t-LaVO4; PET-OMAD-S (machine-learned potential); bulk modulus: 60 GPa; vs experiment: LaVO4 (I41/amd): bulk modulus 93 GPa (nanostructure, high-pressure XRD)
TiSiO4 in Cmmm; r²SCAN; bulk modulus: 269 GPa
SrB2C2 in I4/mcm; PBEsol; bulk modulus: 134 GPa
SnHfSi2O8 in Cmmm; PBEsol; bulk modulus: 249 GPa